{"formula": "orthorhombic germanium monosulfide", "xc": "HSE06 hybrid DFT", "calculated electronic band gap [eV]": 1.71, "experimental value": "band gap 1.8 eV (orthorhombic)"}
{"formula": "Cs2PtH4", "sg": "P42/mnm", "xc": "HSE06 hybrid DFT", "calculated electronic band gap [eV]": 4.46}
{"formula": "2H-tin(IV) sulfide", "sg": "P-3m1", "xc": "HSE06+D3", "calculated electronic band gap [eV]": 2.19, "experimental value": "band gap 2.2 eV (CdI2 type, berndtite)"}
{"formula": "Ba2Cu3Si", "sg": "P6/mmm", "xc": "r2SCAN meta-GGA", "calculated electronic band gap [eV]": 0.00}
{"formula": "B4O5S", "sg": "P1", "xc": "r²SCAN+rVV10", "calculated electronic band gap [eV]": 5.22}
{"formula": "Mg2LiNaCl6", "sg": "C2/m", "xc": "HSE06 hybrid DFT", "calculated electronic band gap [eV]": 7.09}
{"formula": "Mg2LuLa", "sg": "Fm-3m", "xc": "r2SCAN meta-GGA", "calculated electronic band gap [eV]": 0.00}
{"formula": "SrLaBiTe", "sg": "P4/mmm", "xc": "r²SCAN+rVV10", "calculated electronic band gap [eV]": 0.17}
{"formula": "Eu2Cu4As5", "sg": "I4/mmm", "xc": "r2SCAN meta-GGA", "calculated electronic band gap [eV]": 0.00}
{"formula": "Heusler PbPd2Yb", "xc": "DFT-LDA", "calculated electronic band gap [eV]": 0.00}
{"formula": "InCs3I4", "sg": "R3m", "xc": "r²SCAN+rVV10", "calculated electronic band gap [eV]": 2.93}
{"formula": "Th2N2Se", "sg": "P-3m1", "xc": "HSE06 hybrid DFT", "calculated electronic band gap [eV]": 2.33}
{"formula": "rhombohedral germanium monotelluride", "xc": "HSE06 hybrid DFT", "calculated electronic band gap [eV]": 0.78, "experimental value": "band gap 0.6 eV (distorted rock salt)"}
{"formula": "B1 calcium telluride", "xc": "HSE06 hybrid DFT", "calculated electronic band gap [eV]": 2.29, "experimental value": "optical gap 4.1 eV"}
{"formula": "TaLaO2F4", "sg": "P21/m", "xc": "HSE06 hybrid DFT", "calculated electronic band gap [eV]": 5.67}
{"formula": "rutile MgF2", "sg": "P42/mnm", "xc": "GW (G0W0 from r²SCAN)", "calculated electronic band gap [eV]": 12.54, "experimental value": "optical gap 11.8 eV (single crystal, approximate one-photon absorption edge)"}
{"formula": "K3Pb2F11", "sg": "I4/m", "xc": "HSE06 hybrid DFT", "calculated electronic band gap [eV]": 5.03}
{"formula": "V2Mo2O11", "sg": "P-1", "xc": "r²SCAN+rVV10", "calculated electronic band gap [eV]": 1.52}
{"formula": "Y2ThCu4", "sg": "P-1", "xc": "r2SCAN meta-GGA", "calculated electronic band gap [eV]": 0.00}
{"formula": "Y8N7", "sg": "Fm-3m", "xc": "r²SCAN+rVV10", "calculated electronic band gap [eV]": 0.00}
{"formula": "Sr2Pt2Zn", "sg": "Immm", "xc": "DFT (PBE)", "calculated electronic band gap [eV]": 0.00}
{"formula": "AlTaOs2", "sg": "Fm-3m", "xc": "r2SCAN meta-GGA", "calculated electronic band gap [eV]": 0.00}
{"formula": "BiBaO2Cl", "sg": "Cmcm", "xc": "r2SCAN meta-GGA", "calculated electronic band gap [eV]": 3.70, "experimental value": "band gap 3.71 eV (powder, UV-vis diffuse reflectance)"}
{"formula": "Zn3NiMg2", "sg": "R-3m", "xc": "r2SCAN meta-GGA", "calculated electronic band gap [eV]": 0.00}
{"formula": "AlGaLa", "sg": "P-6m2", "xc": "DFT (PBEsol)", "calculated electronic band gap [eV]": 0.00}
{"formula": "InTl2KCl4", "sg": "Imm2", "xc": "HSE06 hybrid DFT", "calculated electronic band gap [eV]": 1.96}
{"formula": "chalcopyrite copper gallium disulfide", "xc": "HSE06 hybrid DFT", "calculated electronic band gap [eV]": 2.14, "experimental value": "band gap 2.4 eV (chalcopyrite, direct)"}
{"formula": "NiBeF6", "sg": "P-1", "xc": "HSE06 hybrid DFT", "calculated electronic band gap [eV]": 3.32}
{"formula": "Mg4PCl5", "sg": "C2/m", "xc": "HSE06 hybrid DFT", "calculated electronic band gap [eV]": 2.87}
{"formula": "ScZn2O2N", "sg": "R3m", "xc": "HSE06+D3", "calculated electronic band gap [eV]": 2.76}
{"formula": "Au2ZnI4", "sg": "I41/a", "xc": "HSE06 hybrid DFT", "calculated electronic band gap [eV]": 2.72}
{"formula": "PdSr2O3", "sg": "Immm", "xc": "HSE06 hybrid DFT", "calculated electronic band gap [eV]": 2.04}